First-principles data

According to BEEF-vdW, LaZrPd2Sb2 (space group P-3m1) (remark: doubtful: the average over energy may be far from the value at the Fermi level itself, and can even change the other way) has a DOS near EF (about ±0.2 eV) of 0.553 states/eV per atom. According to r2SCAN, AgIn (space group C2/m) has a DOS near EF (about ±0.2 eV) of 0.304 states/eV per atom and an average band velocity magnitude at EF of 12.68 10⁵ m/s. At the r2SCAN level, hcp barium (space group P63/mmc) shows a DOS near EF (about ±0.2 eV) of 1.579 states/eV per atom and an average band velocity magnitude at EF of 2.687 10⁵ m/s. At the LDA level, Fe3Se (space group Cmcm) shows a DOS near EF (about ±0.2 eV) of 0.918 states/eV per atom, a near-EF spin polarization of -43.92 % and a largest on-site spin moment of 2.781 Bohr magnetons. At the vdW-DF level, La4RuZn (space group Cmmm) shows a DOS near EF (about ±0.2 eV) of 1.545 states/eV per atom. According to SOGGA, CaCu4P2 (space group R-3m) has a DOS near EF (about ±0.2 eV) of 0.216 states/eV per atom. At the r2SCAN+D3(BJ)-ATM+SOC level, NbWMo4 (space group Cmm2) shows a DOS near EF (about ±0.2 eV) of 0.469 states/eV per atom. At the PBEsol level, sodium nickel oxide (space group P21/c) shows a DOS near EF (about ±0.2 eV) of 0.198 states/eV per atom, a near-EF spin polarization of 94.75 % and a largest on-site spin moment of 0.720 Bohr magnetons. When NaNiO2 (monoclinic Jahn-Teller distorted layered structure, C2/m) is measured, the ordered moment is 1 μB (powder, for Ni, neutron diffraction). According to HSE06, Co2NiSn3 (space group C2/m) (fixed Co2NiAl3 cell) has a DOS near EF (about ±0.2 eV) of 0.327 states/eV per atom. At the LDA level, Sn2SSeTe2 (space group P3m1) (+2% biaxial strain in the (0001) plane) shows a DOS near EF (about ±0.2 eV) of 0.315 states/eV per atom. At the r2SCAN-L level, Mo3B4 (space group Immm) shows a DOS near EF (about ±0.2 eV) of 0.456 states/eV per atom. According to HISS, NbWIrCu (space group Pmm2) has a DOS near EF (about ±0.2 eV) of 0.452 states/eV per atom and an average band velocity magnitude at EF of 5.554 10⁵ m/s.